According to DFT (PBEsol), La$_{3}$Co$_{2}$NiSn$_{3}$ in P$\bar{6}$2m has a near-Fermi-level density of states (DOS, window half-width ≈ 0.2 eV) of 0.674 states/eV per atom, a VRH shear modulus G of 44.06 GPa, a Young's modulus (Voigt–Reuss–Hill average) of 114.3 GPa, a C$_{11}$ of 140.4 GPa, a C$_{12}$ of 62.32 GPa and a C$_{13}$ of 73.35 GPa.
According to PET-OMat-S+D3(BJ) (machine-learned potential), Sc$_{2}$GaAl$_{2}$N$_{5}$ in I$\bar{4}$m2 has an atomic volume of 12.1 A^3/atom.
According to CHGNet 0.3.0 (machine-learned potential), KYS$_{2}$ in P6$_{3}$/mmc has a C$_{44}$ of 13.66 GPa, a Poisson's ratio (Voigt–Reuss–Hill average) of 0.327, a polycrystalline longitudinal sound velocity of 4.197 km/s, a polycrystalline transverse sound velocity of 2.128 km/s and a Debye characteristic temperature from elastic data of 238.3 K.
According to rVV10, C$_{6}$H$_{5}$AsO$_{3}$ in P2$_{1}$/m (P = 1 GPa) has a theoretical lowest direct bandgap of 2.090 eV.
According to GLLB-SC, Sb4S2TeSeCl4 in Cm has a harmonic mean of the directional hole effective masses of 1.488 m0.
At the DFT (PBEsol) level, Sc$_{3}$IrRhPb in I4/mmm (ordered I4/mmm structure with 100% unlike-atom pairs) shows a near-Fermi-level density of states (DOS, window half-width ≈ 0.4 eV) of 0.567 states/eV per atom.
At the PET-MAD-S 1.6 (machine-learned potential) level, Y$_{5}$ScZn$_{6}$ in Immm shows an enthalpy of formation of -0.41 eV atom⁻¹.
According to DFT (PBEsol), Sr$_{2}$Ca$_{2}$Bi$_{2}$Se in I4/mmm has an onset of the high-absorption region (α ≥ 10/μm) of 1.272 eV, a reflectivity at 589 nm of 43.98 %, a real refractive index (589 nm) of 4.045, a k (589 nm) of 1.853, a real refractive index (193 nm) of 0.971 and a k (193 nm) of 1.324.
According to r2SCAN+rVV10, Rh6AgAuZn4 in I4/mmm has a near-Fermi-level density of states (DOS, window half-width ≈ 0.4 eV) of 1.017 states/eV per atom.
At the GW (G₀W₀@r2SCAN) level, Sn3ZrSSe7 in Cm shows a theoretical lowest direct bandgap of 1.141 eV.
According to hybrid DFT (HSE06), BS in Fmm2 has a theoretical energy band gap of 2.99 eV. Experiment gives BS (rhombohedral (r-BS), R-3m) an optical gap of 3.1 eV (powder, absorption onset at 400 nm, p-type, UV-vis absorption).
At the MACE-MPA-0 (machine-learned potential) level, PtCu3Al4 in Im-3m shows a softest optical mode frequency at q = 0 (negative if unstable) of -40.74 cm-1.
According to SevenNet-l3i5 (machine-learned potential), Y$_{3}$Cu$_{2}$In$_{3}$ in P$\bar{6}$2m has a VRH shear modulus G of 18.30 GPa, a Young's modulus (Voigt–Reuss–Hill average) of 50.22 GPa, a C$_{11}$ of 87.67 GPa, a C$_{12}$ of 55.77 GPa, a C$_{13}$ of 57.74 GPa and a C$_{33}$ of 73.88 GPa.
According to OFR2, Co$_{4}$PdRu$_{3}$ in P$\bar{6}$m2 (remark: not the ground state) has a near-Fermi-level density of states (DOS, window half-width ≈ 0.2 eV) of 0.991 states/eV per atom, a spin polarisation near the Fermi level of 5.07 % and a highest spin magnetic moment among all atomic sites of 1.664 μB.
According to DFT (PBEsol), Th3P4-type La$_{3}$Te$_{4}$ (+2% [110] uniaxial strain) has an atomic volume of 31.1 A^3/atom. Experimentally, unstrained La3Te4 (I-43d) has a volume of 31.88 Å³/atom (diffraction).
According to PET-MAD-S 1.6+D3(BJ) (machine-learned potential), Zr$_{2}$TiSn$_{2}$Se$_{10}$ in P3m1 (-2.4% strain along [1$\bar{1}$00], no Poisson relaxation) has an E(ε) − E(0) of 5.127 meV per atom and a stress along the uniaxial loading direction (positive for tension) of -2.820 GPa.
According to HSE12, Pd$_{3}$In in Pm$\bar{3}$m has a near-Fermi-level density of states (DOS, window half-width ≈ 0.2 eV) of 0.339 states/eV per atom and an average v$_{F}$ of 7.919 10⁵ m/s.
At the mBJ level, Cd$_{2}$LuSbO$_{6}$ in C2/m (using the Ca$_{2}$LuSbO$_{6}$ cell parameters) (remark: doubtful) shows a harmonic mean of the directional hole effective masses of 2.734 m0.
At the PET-OMat-S (machine-learned potential) level, ScMn$_{2}$ in Fd$\bar{3}$m (remark: without LO-TO splitting) shows a highest Γ-point phonon frequency of 295 cm-1.
According to OFR2, InAlPSb in R3m has an atomic volume of 26.9 A^3/atom.
At the MS0 level, NpCl$_{3}$ in P6$_{3}$/m (+0.5% [0001] uniaxial strain) shows a net magnetization of 1.00 μB per atom.
According to PET-MAD-S 1.6 (machine-learned potential), BaCaAg2Te2F2 in P4mm (remark: without LO-TO splitting) has a highest Γ-point phonon frequency of 259 cm-1.
According to SCAN, YGaN$_{2}$ in P3m1 (remark: doubtful) has a harmonic mean of the directional hole effective masses of 2.058 m0.
At the DFT (r2SCAN) level, Zr$_{3}$Pt$_{2}$Ni in P2$_{1}$/m shows a near-Fermi-level density of states (DOS, window half-width ≈ 0.4 eV) of 0.688 states/eV per atom.